Volume, by material and method

Hg2Ru2O7 pyrochlore
- calculated, GGA-PBE: 12.39 Å³/atom
- calculated, r2SCAN+rVV10: 12.03 Å³/atom
- calculated, HSE06+D3: 11.82 Å³/atom
- calculated, MACE-MPA-0 (machine-learned potential): 12.68 Å³/atom
- calculated, r²SCAN: 12.15 Å³/atom
- lab: 12.06 Å³/atom (293 K, diffraction)

Li3Pb (Fm-3m)
- calculated, GGA-PBE: 18.79 Å³/atom
- calculated, r2SCAN+D3(BJ): 17.88 Å³/atom
- calculated, revPBE+D3(BJ): 16.63 Å³/atom
- calculated, PET-MAD-S 1.6 (machine-learned potential): 18.44 Å³/atom
- calculated, PBE+D3: 17.74 Å³/atom
- calculated, r²SCAN: 18.51 Å³/atom
- calculated, GGA-PBEsol: 18.06 Å³/atom
- calculated, PET-OMAD-S (machine-learned potential): 18.09 Å³/atom
- lab: 18.69 Å³/atom (diffraction)

Ca2Rh5B4 (Fmmm)
- calculated, GGA-PBE: 13.83 Å³/atom
- calculated, r²SCAN: 13.61 Å³/atom
- calculated, the RPA on the volume (on r2SCAN's orbitals): 13.64 Å³/atom
- lab: 13.54 Å³/atom (diffraction)

half-Heusler HoNiSb
- calculated, DFT-LDA: 19.58 Å³/atom
- calculated, MACE-MPA-0 (machine-learned potential): 21.34 Å³/atom
- calculated, r²SCAN: 20.71 Å³/atom
- calculated, PBE0: 20.66 Å³/atom
- calculated, LAK: 21.64 Å³/atom
- calculated, HSE: 20.67 Å³/atom
- calculated, GGA-PBE: 21.17 Å³/atom
- calculated, GGA-PBEsol: 20.2 Å³/atom
- lab: 20.74 Å³/atom (diffraction)

BaGeF6 (R-3m)
- calculated, r2SCAN+U: 13.82 Å³/atom
- calculated, PBE0: 14.11 Å³/atom
- calculated, vdW-DF2: 14.74 Å³/atom
- calculated, PET-OMat-S (machine-learned potential): 14.62 Å³/atom
- calculated, GGA-PBEsol: 13.68 Å³/atom
- calculated, r²SCAN: 13.82 Å³/atom
- calculated, PET-MAD-S 1.6 (machine-learned potential): 13.83 Å³/atom
- calculated, HSE: 14.07 Å³/atom
- lab: 13.63 Å³/atom (diffraction)

C2H9N4NaO3S (P-1)
- calculated, r2SCAN+rVV10: 9.66 Å³/atom
- lab: 10.42 Å³/atom (296 K, diffraction)

C4H7NO4 (C2/c)
- calculated, r2SCAN+rVV10: 7.94 Å³/atom
- lab: 8.40 Å³/atom (293 K, diffraction)

Sr3SiO5 (P4/ncc)
- calculated, r²SCAN: 14.5 Å³/atom
- calculated, r2SCAN0: 14.3 Å³/atom
- calculated, r2SCAN+rVV10: 14.18 Å³/atom
- calculated, HSE: 14.78 Å³/atom
- calculated, GGA-PBEsol: 14.32 Å³/atom
- lab: 14.45 Å³/atom (diffraction)
- lab: 14.44 Å³/atom (diffraction)
- lab: 14.32 Å³/atom (diffraction)

CPO2NF2 (I-4)
- calculated, r2SCAN+D4: 14.19 Å³/atom
- calculated, r2SCAN+rVV10: 13.79 Å³/atom
- lab: 14.95 Å³/atom (135 K, diffraction)

Rb2CuCl4 (Cmce)
- calculated, r²SCAN: 28.58 Å³/atom
- calculated, r2SCAN+rVV10, at 300 K with vibrations: 28.43 Å³/atom
- calculated, BEEF-vdW: 31.16 Å³/atom
- calculated, PBE0: 29.83 Å³/atom
- calculated, GGA-PBEsol: 27.2 Å³/atom
- calculated, GGA-PBE: 30.23 Å³/atom
- calculated, revPBE+D3: 28.71 Å³/atom
- calculated, HSE: 29.92 Å³/atom
- lab: 28.70 Å³/atom (diffraction)

Ir3Ga5 (P-4n2)
- calculated, r²SCAN: 15.08 Å³/atom
- lab: 15.05 Å³/atom (diffraction)

K2Ni(CO3)2·4H2O (P21/c)
- calculated, r2SCAN+U+rVV10: 9.76 Å³/atom
- lab: 10.17 Å³/atom (293 K, diffraction)